{"formula": "Mg2HgZnS4", "sg": "P3m1", "xc": "LMBJ", "effective mass of electrons [m0]": 0.32}
{"formula": "NaIrSSe", "sg": "R3m", "xc": "DFT (PBEsol)", "θ_D from elastic constants [K]": 237.7}
{"formula": "MgLiVO4", "sg": "Cmcm", "case": "at 5 GPa", "xc": "DFT (PBEsol)", "average volume per atom [Å3/atom]": 10.2, "observed": "MgLiVO4 (Cmcm) at ambient pressure: volume 10.80 Å³/atom (293 K, diffraction)"}
{"formula": "In4O4I3Br", "sg": "Cm", "xc": "rVV10", "remark": "without LO-TO splitting", "highest phonon wavenumber at q = 0 (without LO–TO splitting) [1/cm]": 562}